Simulation summary

| Formula | Space group | System | experiment | Functional | Result |
|---|---|---|---|---|---|
| K2H2Te | C2/c | - | - | PBEsol+SOC | shear modulus (Hill average) 5.08 GPa; Young's modulus (Hill average) 13.63 GPa; Poisson's ratio (Hill average) 0.341; longitudinal speed of sound in a polycrystal 2.842 km/s; transverse speed of sound in a polycrystal 1.397 km/s |
| CuCNSe | R3m | in the CuCNS lattice | - | LAK | computed smallest direct gap 2.545 eV |
| W2IrRu | P4/mmm | - | - | r2SCAN meta-GGA | density of states within about 0.2 eV of the Fermi level 0.703 states/eV per atom; mean Fermi velocity 5.891 10⁵ m/s; Drude plasma energy (mean over directions) 7.668 eV; Drude plasma energy (in the basal plane) 8.323 eV; Drude plasma energy (along c) 6.151 eV; resistivity times mean free path, ρλ (mean over directions) 6.154 10⁻¹⁶ Ω m² |
| Ba2InPO6 | Fm-3m | (001) in-plane biaxial strain of +1.5% | - | DFT (PBEsol) | energy relative to the unstrained cell 4.595 meV/atom; mean in-plane stress, positive in tension 3.897 GPa |
| Mo2RhCo | Pmmm | - | - | HSE06 hybrid DFT | volume 13 Å³/atom |
| Ca2SnTe3 | Immm | - | - | DFT (PBEsol) | computed smallest direct gap 1.195 eV |
| AgIn5S4Se4 | P-42m | - | - | PET-OMat-S (machine-learned potential) | formation energy -0.5 eV/atom |
| Zr3Pt2PdZn3 | P-62m | - | - | r2SCAN meta-GGA | formation energy -0.8 eV/atom |
| NdHI2 | P6_3/mmc | strained +1.5% in shear between [11-20] and [0001] | - | r2SCAN+SOC | net magnetic moment 0.7 μB/atom |
| LiScTe2 | R-3m | - | - | DFT (PBEsol) | volume 25 Å³/atom |
| Cd6Se3Te2S | P31m | - | - | DFT-LDA | bulk modulus 53 GPa |
| Li | Im-3m | +1.2% uniaxial strain along [001] | unstrained Li (bcc, Im-3m): band gap 0 eV (a metal, no gap) | HSE06 hybrid DFT | computed band gap 0.0 eV |
| CaRuAl2 | P4/mmm | - | - | DFT (PBEsol) | density of states within about 0.2 eV of the Fermi level 0.360 states/eV per atom; mean Fermi velocity 4.541 10⁵ m/s; shear modulus (Hill average) 65.36 GPa; Young's modulus (Hill average) 158.4 GPa; elastic constant C11 189.4 GPa; elastic constant C12 61.16 GPa |
| Fe3Si | Fm-3m | -1.6% uniaxial strain along [001] | unstrained Fe3Si (Fm-3m): volume 11.24 Å³/atom (diffraction) | PET-OMat-S (machine-learned potential) | volume 11 Å³/atom |
| TiAuIn | F-43m | - | - | DFT (PBEsol) | hole mass (harmonic mean over directions) 0.967 m_e; shear modulus (Hill average) 46.28 GPa; Young's modulus (Hill average) 123.0 GPa; elastic constant C11 164.7 GPa; elastic constant C12 96.67 GPa |
| InGeO3 | P-31m | - | - | MACE-MPA-0 (machine-learned potential) | bulk modulus 99 GPa |